Calculated properties

Formula; Space group; Case; Functional; V/N [A^3/atom]; experimental value
orthorhombic LaInGa₂O₆; Pbca, no. 61; -; r²SCAN; 13.3; -
trigonal Sc₂IrO₆; P321, no. 150; -; r²SCAN; 11.7; -
trigonal MgScCl₄; P3m1, no. 156; -; r²SCAN+rVV10; 22.0; -
rhombohedral Cr₂SiOSe₄; R3m, no. 160; -; r²SCAN+rVV10; 20.9; -
cubic Ge₃Se₄; Fd3̄m, no. 227; -; r²SCAN+rVV10; 24.4; -
monoclinic Mn₂NiCuAl₂; C2/m, no. 12; -; r²SCAN; 13.5; -
CaHgPoTe; Pmmm; -; r²SCAN+rVV10; 31.3; -
monoclinic Cs₅Ca₁₀Br₂Cl₂F₂₁; C2, no. 5; -; r²SCAN; 18.7; -
trigonal Sc₂MgFeRh₂; P3̄m1, no. 164; -; r²SCAN; 16.1; -
monoclinic Y₂CoTi₂N₅; Cm, no. 8; -; r²SCAN; 11.4; -
monoclinic NiSbAs; Cc, no. 9; -; r²SCAN; 20.4; -
monoclinic YSe₂F; C2, no. 5; -; r²SCAN+rVV10; 23.1; -
tetragonal SmTc₂Si₂; I4/mmm, no. 139; -; r²SCAN; 17.5; -
trigonal Cu₂Ni₂O₅; P3̄m1, no. 164; -; r²SCAN+U; 9.7; -
Gd2VO5; Pna21; -; r²SCAN+U; 13.2; -
hexagonal W₃Ge₂; P6₃/mmc, no. 194; -; r²SCAN; 15.7; -
cubic Lu₃Sc₅Ni₈; Pm3̄m, no. 221; -; r²SCAN; 16.3; -
Y3CuAs2O2; P21/m; -; r²SCAN+rVV10; 17.9; -
monoclinic TcCoSi₂; P2₁, no. 4; spin-paired calculation; r²SCAN; 12.1; -
Cr2Si; I4/mmm; -; r²SCAN; 11.7; -
monoclinic ZrRuF₈; P2/m, no. 10; -; r²SCAN+rVV10; 13.0; -
monoclinic TiSnO₂; P2/m, no. 10; -; r²SCAN+U+rVV10; 14.9; -
monoclinic MgSi₂CN₂; Cc, no. 9; -; r²SCAN; 10.5; -
RbBC7; Ama2; -; r²SCAN+rVV10; 13.7; -
monoclinic MgAuInS₂; P2₁/m, no. 11; -; r²SCAN+rVV10; 19.9; -
Cs2ErInBr6; I4/m; -; r²SCAN+rVV10; 37.4; -
triclinic Nb₉VO₂₅; P1̄, no. 2; -; r²SCAN+rVV10; 11.7; -
tetragonal Ac₂CoN₂; I4/mmm, no. 139; -; r²SCAN; 19.1; -
Ca4V3O7; R-3; -; HSE; 11.9; -
monoclinic Zn₃Ta₂O₈; C2/c, no. 15; -; r²SCAN; 12.2; volume = 12.26 Å³/atom (diffraction)
hexagonal TiCrSn₄; P6₂22, no. 180; -; r²SCAN; 21.9; -
rhombohedral AlC; R3̄m, no. 166; -; r²SCAN+rVV10; 11.5; -